PBE run on Cd3 S1 Se1 Te1 in No. 8 finished: bulk modulus = 43 GPa
PBE+D3 run on Au1 Cu1 Sn2 in No. 58, (001) facet, 8.6 Å thick film finished: γ_surf = 1.0 J m-2
PBEsol run on hcp Al, (11-20) facet, 4.3 Å thick film (remark: doubtful: it includes the strain energy of another functional's geometry) finished: γ_surf = 1.1 J m-2; vs measured: Al (fcc, Fm-3m): mean surface energy 1.169 J/m² (polycrystal, ultrasonic measurement)
PET-OMat-S (machine-learned potential) run on Co6 Ge4 Si2 Zr1 in No. 187 finished: speed of sound (shear waves, polycrystal) = 3.611 km s⁻¹, ΘD (elastic) = 510.1 K
HSE06@PBE run on As1 O1 Y1 Zn1 in No. 129, (100) facet, 7.9 Å thick film finished: theoretical VBM–CBM gap = 1.6 eV; vs measured: bulk As1 O1 Y1 Zn1 (P4/nmm): band gap 1.9 eV (optical)
SevenNet-l3i5 (machine-learned potential) run on O3 S1 Ti2 in No. 38 finished: GH = 62.45 GPa, Young's modulus (Voigt–Reuss–Hill average) = 163.2 GPa, largest normal-mode wavenumber at the simulation cell's Brillouin-zone center = 703.8 1/cm, Poisson's ratio (Voigt–Reuss–Hill average) = 0.307, longitudinal sound velocity vl (polycrystalline) = 7.589 km s⁻¹, speed of sound (shear waves, polycrystal) = 4.008 km s⁻¹
PBEsol run on Co1 Ge1 Ni1 Si1 in No. 11, (010) facet, 4.9 Å thick film finished: γ_surf = 2.0 J m-2
HSE06@PBE run on Hf1 O4 Sn1 in No. 11, (010) facet, 6.9 Å thick film finished: theoretical VBM–CBM gap = 4.4 eV
RPBE run on C1 Ge8 Si5 Sn6 in No. 6 (remark: doubtful: it includes the strain energy of another functional's geometry) finished: enthalpy of formation = 0.2 eV/atom
PBE run on HfWO4 in Pmn21, (010) surface, 9.8 Å film finished: N(E) within ~0.2 eV of EF = 0.348 states/eV per atom
WC run on Hg1 S3 Zr1 in No. 167 finished: CBM effective mass = 0.34 mₑ
PET-OMAD-S (machine-learned potential) run on La1 P2 Ru2 in No. 139 finished: atomic volume = 17 Å³ per atom
r2SCAN run on α-CdSO4, P on the O site (site 3 of 3), 1 in every 16 substituted finished: theoretical largest gap near EF = 1.837 eV, theoretical energy gap between occupied and unoccupied states = 1.837 eV
r2SCAN run on WTeS in C2/m finished: theoretical min. direct gap = 1.220 eV
r²SCAN+rVV10+SOC run on Cu1 Sn3 Zr5 in No. 193 finished: atomic volume = 21 Å³ per atom
r2SCAN run on Cu1 Ir1 in No. 166, (11-20) facet, 5.3 Å thick film finished: average nearest-neighbor distance = 2.497 Å, geometric slab thickness excluding atomic radii = 3.996 Å, minimum nearest-neighbour distance = 2.479 Å
SevenNet-0+D3(BJ) (machine-learned potential) run on Ge1 O4 Si1 in No. 31, (100) facet, 5.6 Å thick film finished: γ_surf = 1.1 J m-2
PBEsol run on monoclinic Ga2O3, (100) facet, 11.9 Å thick film finished: ionization energy = 7.1 eV
r2SCAN run on Ag1 Ba1 Cu1 O2 in No. 15 finished: bulk modulus = 69 GPa
LDA run on Sn2S3Se in Pmn21, sheet, 1 layer (remark: doubtful) finished: CBM depth below vacuum = 5.4 eV
PBE run on MoOSe in P213 finished: theoretical VBM–CBM gap = 0.0 eV
PBE run on Ge1 Se1 Sn1 Te1, two-dimensional (2D) nanosheet (remark: doubtful) finished: CBM depth below vacuum = 3.3 eV
LDA run on Be1 Na1 Sb1 in No. 194, neutral Sb on the Be site, biaxial ε∥ = -1.6% on (0001), 24 atoms/cell finished: theoretical largest gap near EF = 0.560 eV, theoretical energy gap between occupied and unoccupied states = 0.000 eV
PBE+D3(BJ) run on Mo2 S3 Se1 in No. 8 finished: atomic volume = 18 Å³ per atom